First-principles data

Mn-Pd compound MnPd (Pm-3m) by revPBE → spin moment of Mn 3.88 μB; vs experiment: MnPd (P4/mmm): ordered moment 4.4 μB (for Mn, neutron diffraction)
FeB-type manganese monoboride by rVV10 → spin moment of Mn 1.71 μB
thortveitite-type manganous pyrophosphate by r²SCANh → spin moment of Mn 4.25 μB
iseite (Mn2Mo3O8) by PBE+U (remark: it relaxed far from the starting structure) → spin moment of Mn 4.25 μB, spin moment of Mo 1.13 μB; vs experiment: ordered moment 4.2 μB (for Mn, 2 K, neutron powder diffraction)
MnSO4 (Cmcm) by PBE → spin moment of Mn 4.12 μB; vs experiment: ordered moment 4.8 μB (for Mn, at 4.2 K, by neutron diffraction, on a polycrystal)
L21 Cu2InMn by PBE0 → spin moment of Mn 4.29 μB
perovskite RbMnF3 (Pm-3m) by HSEsol → spin moment of Mn 4.23 μB
TbMnO3 (Pnma) by SCAN (remark: 4f moments left out) → spin moment of Mn 3.14 μB; vs experiment: ordered moment 3.9 μB (single crystal, for Mn, 15 K, neutron diffraction)
Mn3S12Sb4Sm2 (C2/m) by RPBE (remark: 4f moments left out) → spin moment of Mn 4.20 μB
MnSiO3 (P21/c) by PBE+U → spin moment of Mn 4.25 μB
braunite (Mn7O12Si) by PBE0 → spin moment of Mn 4.27 μB
tetragonal dimanganese boride by AM05 → spin moment of Mn 0.00 μB, spin moment of B 0.00 μB
spinel Mn ferrite by BEEF-vdW → spin moment of Mn 3.40 μB, spin moment of Fe 3.71 μB; vs experiment: ordered moment 4.6 μB (spinel, for Mn, 4.2 K, tetrahedral A-site average, about 81% Mn, rest Fe, neutron diffraction), ordered moment 4.6 μB (spinel, for Fe, 4.2 K, octahedral B site, neutron diffraction)
Heusler Mn2VGa (Fm-3m) by PBEsol → spin moment of Mn 1.28 μB, spin moment of V 0.62 μB; vs experiment: ordered moment -1.28 μB (for Mn, 295 K, neutron diffraction at room temperature), ordered moment 0.71 μB (for V, 295 K, neutron diffraction at room temperature)
manganese metagermanate (Pbca) by SCAN → spin moment of Mn 4.14 μB; vs experiment: ordered moment 4.27 μB (orthopyroxene (enstatite type), for Mn, 4.2 K, first Mn sublattice, neutron diffraction)
α-MnMoO4 (C2/m) by vdW-DF3-opt2 → spin moment of Mn 3.88 μB